First-principles data

1. CsCl-type IrGa (space group Pm-3m): PET-OMat-S (machine-learned potential) atomic volume 14.3 Å^3/atom [experiment: volume = 13.55 Å³/atom (diffraction)]
2. ScAlO3 (space group R3c): rigid-ion Morse (force field) atomic volume 10.0 Å^3/atom [experiment: ScAlO3 (Pnma): volume = 9.30 Å³/atom (diffraction)]
3. SnHgS3 (space group R-3, #148): DFT-LDA atomic volume 21.8 Å^3/atom
4. PtZrGe (space group F-43m, #216), at 6 GPa: PET-MAD-S 1.6 (machine-learned potential) atomic volume 18.9 Å^3/atom [experiment: PtZrGe (Pnma) at ambient pressure: volume = 16.91 Å³/atom (295 K, diffraction)]
5. HfO2 (space group P42/nmc), -3.6% biaxial strain in the (001) plane: DFT-LDA atomic volume 10.0 Å^3/atom [experiment: unstrained HfO2 (P21/c): volume = 11.53 Å³/atom (diffraction)]
6. Al2NP (space group R3m, #160): r2SCAN meta-GGA atomic volume 15.1 Å^3/atom
7. TiSrO3 (space group P4mm, #99): rigid-ion Morse (force field) (remark: doubtful) atomic volume 12.1 Å^3/atom [experiment: TiSrO3 (Pm-3m): volume = 11.85 Å³/atom (diffraction)]
8. InSc2YN4 (space group I4/mmm, #139): SevenNet-l3i5 (machine-learned potential) atomic volume 12.8 Å^3/atom
9. 15R-ZnS, -3.6% uniaxial strain along [11-20]: PET-OMat-S (machine-learned potential) atomic volume 19.9 Å^3/atom [experiment: unstrained ZnS (15-layer polytype, R3m): volume = 19.85 Å³/atom (diffraction)]
10. Nb2RuN3 (space group P-3m1, #164): MACE-MPA-0 (machine-learned potential) atomic volume 10.6 Å^3/atom
11. Ge15Si (space group Pm): Tersoff (force field) atomic volume 22.5 Å^3/atom
12. GaTl2InSe4 (space group P2/m, #10): GGA-PBEsol atomic volume 25.1 Å^3/atom
13. In3BiO6 (space group R3, #146), +3% uniaxial strain along [11-20]: PET-OMAD-S (machine-learned potential) atomic volume 13.7 Å^3/atom
14. AgGdS2 (space group R3m, #160), -1.2% biaxial strain in the (0001) plane: GGA-PBE atomic volume 26.8 Å^3/atom [experiment: unstrained AgGdS2 (P21): volume = 22.65 Å³/atom (diffraction)]
15. PdCo3Si4 (space group R3, #146), -1% biaxial strain in the (10-10) plane: PET-OMat-S (machine-learned potential) atomic volume 11.6 Å^3/atom
16. Nb2O5 (space group Pmmn, #59): GGA-PBEsol atomic volume 13.9 Å^3/atom [experiment: Nb2O5 (C2/c): volume = 11.91 Å³/atom (diffraction)]